r2SCAN predicts that AlB2-type VB2 in No. 191 has a volume of 7.8 Å³/atom. In the lab, VB2 (P6/mmm) shows a volume of 7.82 Å³/atom (diffraction).

r2SCAN predicts that Ta2O5 in No. 12 (+1.2% uniaxial deformation along [100]) has a volume of 17.7 Å³/atom. Experimentally, unstrained Ta2O5 (Pmmm) has a volume of 12.73 Å³/atom (diffraction).

HSE06 gives AlIn2P2As in No. 156 (-0.8% biaxial strain parallel to (0001)) a volume of 24.4 Å³/atom.

r2SCAN predicts that Au2U in No. 65 (+1% biaxial strain parallel to (001)) has a volume of 21.0 Å³/atom. In experiments on unstrained Au2U (P-3m1), the volume is 20.30 Å³/atom (diffraction).

PBEsol predicts that Cu2Rh5 in No. 71 (-1.2% uniaxial deformation along [001]) has a volume of 12.9 Å³/atom.

MACE-MPA-0 (machine-learned potential) gives CaC4O4 in I41/amd a volume of 14.0 Å³/atom.

PBEsol gives AgCuZnGeTe4 in I-4 (-2% biaxial strain in the (001) plane) a volume of 27.6 Å³/atom.

PBEsol predicts that Zr2ScAs in No. 63 has a volume of 20.3 Å³/atom.

r2SCAN gives Zn2KCsAs2 in No. 164 a volume of 28.4 Å³/atom.

PBEsol predicts that GaAlN2 in No. 156 (-1.2% uniaxial deformation along [0001]) has a volume of 10.8 Å³/atom.

SevenNet-0 (machine-learned potential) predicts that Cu4Pt5Mo in No. 123 has a volume of 14.3 Å³/atom.

WC gives galena (PbS) a volume of 25.8 Å³/atom. As measured, PbS (Fm-3m) has a volume of 25.91 Å³/atom (150 K, diffraction).

MACE-MPA-0 (machine-learned potential) gives GaIn3As2Sb2 in No. 6 a volume of 31.5 Å³/atom.

PBEsol gives Mg4Hg3S3Te4 in No. 160 a volume of 29.3 Å³/atom.

PBEsol+D3(BJ) gives kesterite SnCdCu2Se4 a volume of 23.9 Å³/atom. Measurements on SnCdCu2Se4 (I-42m) find a volume of 24.26 Å³/atom (diffraction).

r2SCAN predicts that VTaHf5C3 in No. 156 (P = 3 GPa) has a volume of 15.7 Å³/atom.

rev-vdW-DF2 gives CdSbO2F in No. 11 (+1% uniaxial deformation along [010]) a volume of 15.7 Å³/atom.

EAM (force field) gives W3Ti2Ta3 in No. 71 (+0.8% uniaxial deformation along [001]) a volume of 17.1 Å³/atom.

HSE06 predicts that Al6BAs7 in No. 160 (+0.75% biaxial strain parallel to (0001)) has a volume of 21.8 Å³/atom.

PBEsol predicts that PtV3TiZr in No. 160 has a volume of 15.4 Å³/atom.

r2SCAN gives cubic double perovskite Sr2WCdO6 in Fm-3m a volume of 13.9 Å³/atom.

r2SCAN predicts that In5N2Sb3 in No. 44 has a volume of 25.7 Å³/atom.

PBEsol predicts that Pd3Mg in No. 194 has a volume of 15.0 Å³/atom.

PBEsol gives CrTlF6 in No. 148 (+1.5% biaxial strain parallel to (0001)) a volume of 13.7 Å³/atom.